{"compound": "IrLiS₂", "space_group": "R-3m", "method": "PET-MAD-S 1.6 (machine-learned potential)", "formation energy [eV/atom]": -0.85}
{"compound": "SnScY", "space_group": "P4/nmm", "method": "DFT (PBEsol)", "remark": "without LO-TO splitting", "highest zone-center phonon frequency [cm-1]": 238}
{"compound": "OsNaO₃", "space_group": "R-3c", "method": "HSE06 hybrid DFT", "net magnetic moment [μB/atom]": 0.00}
{"compound": "InSiCN", "space_group": "P3m1", "method": "DFT (PBEsol)", "bulk modulus [GPa]": 173}
{"compound": "Si₆Ge₅C", "space_group": "P31m", "method": "PET-OMat-S (machine-learned potential)", "volume [Å³/atom]": 19.4}
{"compound": "InY₃O₆", "space_group": "R3", "method": "HSE06 hybrid DFT", "highest zone-centre vibration of the computed cell [cm⁻¹]": 596.2, "energy of mixing from In2O3 and Y2O3 in the R-3c structure [meV/atom]": 13.68}
{"compound": "Zn2STe", "space_group": "P3m1", "system": "+2.4% biaxial strain in the (11-20) plane", "method": "r2SCAN meta-GGA", "remark": "without LO-TO splitting", "highest zone-center phonon frequency [cm-1]": 313}
{"compound": "Bi₂SrO₄", "space_group": "C2/m", "method": "rVV10", "formation energy [eV/atom]": -1.87}
{"compound": "La2Zn2Sn", "space_group": "Immm", "method": "r2SCAN meta-GGA", "density of states within about 0.2 eV of the Fermi level [states/eV per atom]": 0.921, "Drude plasma energy (mean over directions) [eV]": 3.763, "resistivity times mean free path, ρλ (mean over directions) [10⁻¹⁶ Ω m²]": 13.69}
{"compound": "Ba3STe2", "space_group": "P-3m1", "method": "PET-OMAD-S (machine-learned potential)", "remark": "without LO-TO splitting", "highest zone-center phonon frequency [cm-1]": 180}
{"compound": "AlSc₃N₄", "space_group": "I4/mmm", "system": "+0.5% equibiaxial strain in (001)", "method": "GLLB-SC", "calculated smallest direct gap [eV]": 1.811}
{"compound": "SnPb₄Te₅", "space_group": "C2/m", "method": "DFT (PBEsol)", "bulk modulus [GPa]": 45}
{"compound": "Au₂MgSc", "space_group": "P4/mmm", "method": "AM05", "volume [Å³/atom]": 18.3}
{"compound": "NaAsS2", "space_group": "C2/c", "method": "r2SCAN meta-GGA", "bulk modulus [GPa]": 27}
{"compound": "cadmium cyanamide", "space_group": "R-3m", "system": "under +4.5% shear between [0001] and [11-20]", "method": "PET-OMat-S (machine-learned potential)", "remark": "without LO-TO splitting", "highest zone-center phonon frequency [cm-1]": 2026}
{"compound": "manganese selenide", "space_group": "Cmc2₁", "method": "DFT (PBEsol)", "volume [Å³/atom]": 23.1, "lab value": "MnSe (P63mc): volume 24.70 Å³/atom (diffraction)"}
{"compound": "PtSi4C4Sn", "space_group": "P3m1", "method": "HSE12s+SOC", "density of states within about 0.2 eV of the Fermi level [states/eV per atom]": 0.140}
{"compound": "MgGa2GeN4", "space_group": "I-42m", "method": "r2SCAN meta-GGA", "hole mass (harmonic mean over directions) [m_e]": 0.560}
{"compound": "CaMgLi", "space_group": "I4mm", "method": "HSE12s", "volume [Å³/atom]": 28.2}
{"compound": "Al₄ScCuO₈", "space_group": "R3m", "method": "DFT (PBEsol)", "elastic constant C33 [GPa]": 377.1, "elastic constant C44 [GPa]": 63.39, "Poisson's ratio (Hill average)": 0.308, "longitudinal speed of sound in a polycrystal [km/s]": 8.431, "transverse speed of sound in a polycrystal [km/s]": 4.445, "elastic Debye temperature [K]": 692.5}
{"compound": "NaLiBr2", "space_group": "P4/mmm", "method": "DFT-LDA", "energy of mixing from NaBr and LiBr in the Fm-3m structure [meV/atom]": 32.01}
{"compound": "Ag₅Si", "space_group": "P-62m", "method": "DFT (PBEsol)", "resistivity times mean free path, ρλ (along c) [10⁻¹⁶ Ω m²]": 9.340}
{"compound": "AlNi₆Zr", "space_group": "P4/mmm", "system": "at 4 gigapascals", "method": "r²SCAN+SOC", "density of states within about 0.2 eV of the Fermi level [states/eV per atom]": 0.695}
{"compound": "BaSiP₂O₈", "space_group": "C2/m", "system": "uniaxial [010] strain of -2%", "method": "r2SCAN meta-GGA", "remark": "without LO-TO splitting", "highest zone-center phonon frequency [cm-1]": 1224}
{"compound": "Ge6SSeTe4", "space_group": "P3m1", "method": "vdW-DF-cx", "remark": "doubtful: it includes the strain energy of another functional's geometry", "formation energy [eV/atom]": -0.17}
{"compound": "W₃Ti₂Ta", "space_group": "Amm2", "method": "HSE06 hybrid DFT", "calculated band gap [eV]": 0.00}
{"compound": "Ta₂ZrWGe₂", "space_group": "I4mm", "method": "WC", "density of states within about 0.2 eV of the Fermi level [states/eV per atom]": 0.567}
{"compound": "Ca₂PF", "space_group": "Pmmn", "system": "+1% equibiaxial strain in (001)", "method": "PBEsol+D3", "remark": "without LO-TO splitting", "highest zone-center phonon frequency [cm-1]": 351}
{"compound": "Ti₄Cu₂SbP₅", "space_group": "Fmm2", "method": "PET-OMAD-S (machine-learned potential)", "volume [Å³/atom]": 14.8}
{"compound": "MoTa₂", "space_group": "C2/m", "method": "HSE06 hybrid DFT", "density of states within about 0.2 eV of the Fermi level [states/eV per atom]": 0.814, "mean Fermi velocity [10⁵ m/s]": 5.362}
{"compound": "mercury(II) hexafluorosilicate", "space_group": "R-3", "method": "vdW-DF2", "calculated band gap [eV]": 2.71}
{"compound": "Sn2HfGeN4", "space_group": "Cm", "method": "r2SCAN meta-GGA", "formation energy [eV/atom]": -0.41}